We ran a collision-limit estimate on PBE0-D3(BJ) on the gas-phase reaction SbI → Sb + I (remark: not checked against measurements) and found that its upper limit of log10 k∞ (k∞ in s⁻¹) at 200 °C is -8.8, its upper limit of log10 k∞ (k∞ in s⁻¹) at 300 °C is -4.8 and its upper limit of log10 k∞ (k∞ in s⁻¹) at 400 °C is -2.0.
We ran optB86b-vdW on r²SCAN geometries on Ti2N in P42/mnm and found that its formation energy is -1.45 eV/atom. As measured, it has a formation enthalpy of -397.4 kJ/mol (handbook value quoted as experimental).
When the band of the bend of OH bonded to Si (the highest in wavenumber of 3 such; one mode per cell) at the reacting site after the step O-H* + Si(nPr)(OMe)3 → O-Si(nPr)(OMe)2* + MeOH on α-cristobalite SiO2(101) with 4.9 single silanols per nm² (1.6 nm² cell) is calculated with PBEsol (remark: not checked against measurements; the product may have lower forms; rough, from few k-points), the absolute IR intensity A per cell (E ∥ surface, both directions summed) is 35 km/mol.
We ran LAK on V3Zn2N in P4132 (r2SCAN structure) and found that its ρλ at constant λ is 46.5 ×10⁻¹⁶ Ω m².
We ran transition-state theory on r²SCAN+rVV10 on bis(ethylcyclopentadienyl)ruthenium adsorbed on a full inhibitor layer of C6H6 (bound by C6H6 → C6H6*; 2.5 per nm²) on bare Ru(0001) (1.57 nm² cell, gas at 10 Pa) (remark: not checked against measurements; with estimated vibrations) and found that its log10 θ$_{mol}$,eq (fractional, non-reactive) at 250 °C is -7.4.
When CoCp(CO)2 adsorbed on bare monoclinic HfO2(-111) (coverage 0.76 × 10¹⁴ cm⁻², molecular state) is calculated with r²SCAN+rVV10 (remark: not checked against measurements), the energy of adsorption, negative when adsorption is favorable is -1.62 eV.
When a zero-bias junction of FE ZrO$_2$(001) (Pca2_1) with Mo-terminated MoN(0001) on both sides (single-domain slab with 8 cation planes, MoN in the NiAs structure strained to fit it, atomically abrupt interfaces, polarization measured from the cubic fluorite structure) is calculated with RPBE on r²SCAN+rVV10 geometries (remark: the same calculation in r2SCAN+rVV10 missed its lab check; the electrode is strained by up to 7.6%; includes any change in the interface's bonding), the electron barrier change ΔΦ$_n$ upon polarization switching (away from the electrode minus toward it) is -0.68 eV.
When H at an interstitial site in zincblende CdTe in F$\bar{4}$3m, #216 (lowest-energy configuration for each charge state) is calculated with HSE06 (remark: not checked against measurements), the relaxation volume (charge state +1, electron reservoir at the VBM) is 22.4 Å^3, the V$_{rel}$ (q = +1, E$_F$ = CBM) is 36.2 Å^3, the formation energy shift per percent of tensile biaxial (001) strain, q = +1, at E$_F$ = E$_V$ is -39 meV/%, the lowest slope of formation energy vs. tensile strain among defect orientations, uniaxial stress along [110], charge +1, Fermi level at the valence band maximum is -24 meV/% and the max. dE_f/dε over orientations (uniaxial stress ∥ [110], tensile ε > 0, q = +1, E$_F$ = E$_{VBM}$) is -15 meV/%.
We ran PBEsol on HSE06 geometries on a pair made of N at the O position and N at the O position in wurtzite ZnO in P6$_3$mc, #186 (charge +1, spin 1/2, about C1 symmetry, nucleus: Zn with 3 O at 1.92 to 1.93 Å and 1 N at 2.16 Å, 2.16 Å from the atom with the most spin) (remark: this charge is never the stable one; the isotropic part lacks core polarization) and found that its isotropic hyperfine coupling constant of ⁶⁷Zn is 18.2 MHz and its axial hyperfine parameter b(⁶⁷Zn) (where A∥ = a + 2b) is 2.08 MHz.
We ran LDA on Ca$_3$Hf$_2$O$_7$ in the Ruddlesden-Popper structure ((001) film at -2% biaxial strain, space group Cmc21) (remark: not checked against measurements) and found that its calculated bandgap energy is 4.40 eV.
When H2 adsorbed on AlN(0001) with every outermost Al atom capped by NH$_2$ or NH$_3$ in a 3:1 ratio, after MoOCl$_4$ reacts at N-H* to give N-MoOCl$_3$* and HCl (at a gas pressure of 10 Pa, in a 1.00 nm² simulation cell) is calculated with transition-state theory on optB88-vdW//r²SCAN+rVV10 (remark: not checked against measurements; the polar slab has an unscreened field; the precursor's own reaction is doubtful; the reference surface relaxed to a lower form), the log10 θ$_{mol}$,eq (fractional, non-reactive) at 250 °C is -7.3.
We ran ωB97M-V//ωB97X-D3(BJ) on the gas-phase dissociative ionization e⁻ + MeSH → CH3⁺ + SH + 2 e⁻ (parent molecule: methanethiol) (remark: not checked against measurements) and found that its thermodynamic threshold energy at 0 K is 12.90 eV.
When gaseous InHCl (name: chlorohydridoindium) is calculated with ωB97M-V without VV10//ωB97X-D3(BJ), the total dipole moment is 2.81 D.
When an N vacancy in a stack of amorphous SiO$_2$ sandwiched between TaN(001) electrodes, with an excess of 4.0 O per nm² (located in the electrode at a distance of 4.4 Å from interface #1, CN = 6 (Ta), areal concentration 8.0×10¹³ cm⁻²) is calculated with PBEsol (remark: one site in one model; only its sign was checked against measurements), the change in n-type Schottky barrier height, ΔSBH_n (positive with rising EWF) is -0.14 eV.
We ran one-shot HSE06 on r²SCAN+rVV10 orbitals and geometries on an unsupported (011) nanosheet comprising 8 cationic layers of orthorhombic Pca21-ZrO$_2$ (c is the polar axis, 1 O per 38 Å² exchanged for Cl on each surface (2 Cl per O), faces assigned from the as-cleaved polarization) (remark: not checked against measurements; the film left that phase as it relaxed, and what it became depends on the search; rough, as the bare film leaves this phase) and found that its reaction energy relative to the bare film per O replaced by 2 Cl, consuming HCl and releasing H$_2$O (negative if favorable) is -1.486 eV.
We ran r²SCAN+rVV10 on 4H-SiC(0001), with one H on each top Si atom, after replacing 12.2 H per nm² by F (lateral cell area of 0.98 nm²) (remark: a rebuilt layer, which a real surface needn't reach; on the hexagonally stacked one of this polytype's two terraces; this method missed its lab check on level shifts) and found that its highest occupied state of the slab's upper half relative to the vacuum level is -8.71 eV and its lowest unoccupied eigenvalue of the upper half of the slab, aligned to the vacuum level is -5.88 eV.
When polar orthorhombic (Pca21) ZrO$_2$ with Sc on 6.25% of the cation sites and compensating vacancies on 1.56% of the O sites ((001) epitaxial film, -3% biaxial strain, alloy modeled by one Zr$_{30}$Sc$_2$O$_{63}$ SQS, polarization reversal of 32 formula units along the lowest path found without constraints) is calculated with r²SCAN+rVV10 (remark: not checked against measurements; the path passes a structure below both polar states), the ΔE$_{sw}$ (switching barrier) is 22.5 meV per formula unit.
When the gas-phase dissociative electron attachment e⁻ + Sb(iPr)Cl2 → Sb(iPr)Cl + Cl⁻ is calculated with CCSD(T)//ωB97X-D3(BJ) (remark: not checked against measurements), the thermodynamic threshold energy at 0 K is -0.06 eV.
When a pair made of Cl at the O position and an O-site vacancy in alpha-Al$_2$O$_3$ in R$\bar{3}$c, #167 (charge 0, spin 1/2, about C1 symmetry, nucleus: Al with 5 O at 1.86 to 2.05 Å, 2.43 Å from the atom with the most spin) is calculated with HSE06 (remark: the isotropic part lacks core polarization), the ²⁷Al isotropic hyperfine coupling constant is 539 MHz and the ²⁷Al anisotropic hyperfine constant b (A∥ = a + 2b) is 22.4 MHz.
When the reaction [C4H9S]* + HfCl4 → Cl* + [C4H9S]HfCl3 at a full inhibitor layer of butanethiol (bound by BuSH + OH* → C4H9S* + H2O; 3.1 per nm²) on amorphous Ta$_2$O$_5$ surface with an OH density of 4.7 nm⁻² (lateral cell area: 1.27 nm²) is calculated with rev-vdW-DF2//r²SCAN+rVV10 (remark: not checked against measurements; a lower path may exist; from a constrained structure, not a true saddle; one patch of a glass that a learned potential made; the products lie above the transition state; the slab has a lower form; the top may be a constrained point on the way into the layer), the transition-state energy relative to the separated reactants is -0.23 eV.
When [Fe(CHO$_2$)(H$_2$O)$_5$]2+ (solvent: water) (octahedral, sextet, ligand bound by 1 carboxyl O; ligand, in any protonation state: formate) is calculated with ωB97M-V/SMD//B3LYP-D4 with 12 explicit outer waters, the summed IAO partial charge of the outer waters is 0.79 e.
We ran HSE06 on r²SCAN geometries on one Cu atom incorporated in the a-SiC:H network with 42% H (charge state q = 0, lowest-energy site per supercell, averaged over supercells) (remark: not checked against measurements; the glass is a bond-switching model) and found that its incorporation energy relative to an isolated Cu atom is -1.15 eV.
We ran r²SCAN+rVV10 on SiH$_3$(NiPr$_2$) on Si(100)-(2×1) bearing an OH–H pair on every dimer in the same-side (non-alternating) arrangement along the row (coverage 0.85 × 10¹⁴ cm⁻², molecular state) (remark: not checked against measurements) and found that its energy of adsorption, negative when adsorption is favorable is -0.71 eV.
We ran RPA@PBEsol//r²SCAN+rVV10 on adsorption system of HF on hydroxylated Y$_2$O$_3$(111) (bixbyite), 3.1 bridging OH nm^-2 (coverage 0.52 × 10¹⁴ cm⁻², molecular state) (remark: not checked against measurements; at best metastable, as a reacted form is lower in r2SCAN+rVV10; a bond of the surface opens) and found that its energy of adsorption, negative when adsorption is favorable is -0.37 eV.